{"formula": "tetragonal MgTe", "sg": "P4₂/mnm", "xc": "HSE", "volume per atom [Å³/atom]": 35, "experimental value": "MgTe (P63mc): volume = 32.42 Å³/atom (diffraction)"}
{"formula": "monoclinic MgZnSi₂Sb₂As₂", "sg": "C2", "xc": "PBEsol+U", "volume per atom [Å³/atom]": 25}
{"formula": "tetragonal HfAuIn", "sg": "I4/mmm", "xc": "PET-OMat-S (machine-learned potential)", "volume per atom [Å³/atom]": 22}
{"formula": "tetragonal Y₅CuTe₄", "sg": "I4/m", "xc": "r²SCAN", "volume per atom [Å³/atom]": 28}
{"formula": "tetragonal In₂NbVO₈", "sg": "I4̄", "xc": "MACE-MPA-0 (machine-learned potential)", "volume per atom [Å³/atom]": 12}
{"formula": "tetragonal MnReIr₈", "sg": "P4/m", "xc": "GGA-PBEsol", "volume per atom [Å³/atom]": 14}
{"formula": "monoclinic Hf₃Zr₃C₂P₂", "sg": "Cm", "xc": "PET-OMAD-S (machine-learned potential)", "volume per atom [Å³/atom]": 16}
{"formula": "tetragonal Fe₅Co₄Ni", "sg": "P4/m", "xc": "EAM (force field)", "volume per atom [Å³/atom]": 11}